First-principles data

Within PET-OMAD-S (machine-learned potential), the (010) surface plane of TiMoAl$_{6}$ (C2/m) (film 9.5 angstroms in thickness) is found to have a surface energy σ of 1.9 J/m^2.

Within r2SCAN+rVV10, a P$_{S}$ center (site 5 of 5) in Sn$_{4}$S$_{7}$Se (Pm) (14.3% P-doped) is found to have a calculated max. energy gap near E$_{F}$ of 0.510 eV and a calculated HOMO-LUMO energy gap ΔE$_{HL}$ of 0.000 eV.

A Te$_{Se}$ center in Pb$_{3}$S$_{2}$Se (P-3m1) (1 out of 4) was studied in LDA, where its a-axis length equals 4.192 Å, its ⟨d⟩ from the doped site to its 6 NNs equals 3.105 Å and its relative change in mean atomic volume equals 1.257 %.

Within B3LYP, a neutral V$_{Sb}$ center (site 2 of 3) in GeBiSb$_{3}$Te$_{7}$ (P3m1) (calculated in a cell of 36 atoms) (remark: doubtful) is found to have a net magnetic moment of the simulation cell (spin only) of 0.500 Bohr magnetons and a largest on-site spin moment of 0.035 Bohr magnetons.

A neutral Ge$_{i}$ center in Ge$_{3}$C (P3m1) (32-atom simulation cell, Ge-rich chemical potentials) was studied in PBEsol (remark: doubtful: it includes the strain energy of another functional's geometry), where its E$_{form}$ equals 2.1 eV.

The (11-20) surface plane of RhCo (P-6m2) (film 7.9 angstroms in thickness) was studied in PBEsol, where its average distance from each atom to its closest neighbor equals 2.451 Å, its z$_{max}$ − z$_{min}$ of the slab's atomic positions equals 6.551 Å and its minimum nearest-neighbour distance equals 2.383 Å.

An ultrathin sheet of δ-GaSe (P6$_{3}$mc) (number of layers: 3) was studied in LDA, where its calculated E$_{gap}$ equals 1.1 eV. When GaSe (P63mc) is measured, the band gap is 2.3 eV (film, 3 layers, 77 K, scanning tunnelling spectroscopy).

Within PW91, the (110) surface plane of CsCl-type RuSi (Pm-3m) (film 10.4 angstroms in thickness) is found to have a vacuum work function of 4.8 eV.